[PET-OMat-S (machine-learned potential)] InAl (Fd3̄m, no. 227): mean atomic volume = 22.6 Å³ per atom
[MACE-MPA-0 (machine-learned potential)] fcc Cu, -0.8% equibiaxial strain in (001): mean atomic volume = 12.0 Å³ per atom [measured: unstrained Cu (Fm-3m): volume 11.49 Å³/atom (180 K, diffraction)]
[PET-OMat-S (machine-learned potential)] Al3P2N (Cmc21): mean atomic volume = 16.6 Å³ per atom
[PET-OMAD-S (machine-learned potential)] Ti₃Al (P6₃/mmc, no. 194): mean atomic volume = 16.1 Å³ per atom [measured: volume 16.72 Å³/atom (300 K, diffraction)]
[GGA-PBEsol] GeSi₃ (P4̄m2, no. 115): mean atomic volume = 20.6 Å³ per atom
[GGA-PBEsol] beta1-Cu₃Al (Fm3̄m, no. 225): mean atomic volume = 12.0 Å³ per atom
[GGA-PBEsol] zinc-blende ZnS (F-43m): mean atomic volume = 19.2 Å³ per atom [measured: volume 19.84 Å³/atom (diffraction)]
[GGA-PBEsol] BaAg₂S₂ (P3̄m1, no. 164): mean atomic volume = 23.0 Å³ per atom [measured: volume 23.97 Å³/atom (diffraction)]
[PET-OMAD-S (machine-learned potential)] Mg3LuSc2 (P-3m1): mean atomic volume = 23.4 Å³ per atom
[PET-OMAD-S (machine-learned potential)] beta-cristobalite SiO₂ (I4̄2d, no. 122), +1.5% equibiaxial strain in (001): mean atomic volume = 15.6 Å³ per atom [measured: unstrained SiO2 (P3121): volume 12.56 Å³/atom (diffraction)]
[PET-OMAD-S (machine-learned potential)] CaMg₂N₂ (P3̄m1, no. 164): mean atomic volume = 13.0 Å³ per atom
[GGA-PBEsol] hexagonal La₂O₂S, +1.6% equibiaxial strain in (0001): mean atomic volume = 19.6 Å³ per atom [measured: unstrained La2O2S (P-3m1): volume 19.70 Å³/atom (diffraction)]